First-principles data

According to SevenNet-0 (machine-learned potential), CoNi3Pt8 (space group Pm-3m) has a volume of 15.9 Å³/atom.
At the LDA level, Ga4O3 (space group P21/m) shows a volume of 12.7 Å³/atom.
According to PBEsol, molybdenum has a volume of 15.4 Å³/atom. In the lab, Mo (Im-3m) shows a volume of 15.59 Å³/atom (diffraction).
At the PBE level, Zn2HgO3 (space group Cm) shows a volume of 14.1 Å³/atom.
At the PBEsol level, CoTi (space group Pm-3m) (at 4 GPa) shows a volume of 12.4 Å³/atom.
According to PET-MAD-S 1.6 (machine-learned potential), Ga4PAs3 (space group Amm2) has a volume of 22.2 Å³/atom.
According to r2SCAN, germanium carbide (space group P3m1) (-4.5% biaxial strain in the (0001) plane) has a volume of 11.0 Å³/atom.
At the r2SCAN level, SnGeSi2O8 (space group C2) (+3% biaxial strain in the (001) plane) shows a volume of 15.9 Å³/atom.
At the PET-OMAD-S+D3(BJ) (machine-learned potential) level, ZrHfGe2O8 (space group Pmmm) (-1% biaxial strain in the (001) plane) shows a volume of 10.8 Å³/atom.
According to Tersoff (force field), α-quartz silicon dioxide (space group P3221) (+1% biaxial strain in the (0001) plane) has a volume of 13.9 Å³/atom. As measured, unstrained SiO2 (P3121) has a volume of 12.56 Å³/atom (diffraction).
According to PBE, GaMo (space group P4/mmm) (at 3 GPa) has a volume of 15.1 Å³/atom.
At the PBEsol level, MoW3O12 (space group Pmm2) (+1.5% biaxial strain in the (100) plane) shows a volume of 14.2 Å³/atom.
According to PBE, Tb2Cr6AsP4 (space group I4/mmm) has a volume of 15.5 Å³/atom.
According to LDA, niobium monosulfide (space group P-6m2) has a volume of 14.9 Å³/atom. Experimentally, NbS (P-6m2) has a volume of 15.55 Å³/atom (diffraction).
At the r²SCAN+rVV10 level, MgPbSSe (space group Pm) (at 4 GPa) shows a volume of 22.8 Å³/atom.
At the PET-OMat-S+D3(BJ) (machine-learned potential) level, zinc telluride shows a volume of 28.2 Å³/atom. Experimentally, ZnTe (F-43m) has a volume of 28.22 Å³/atom (diffraction).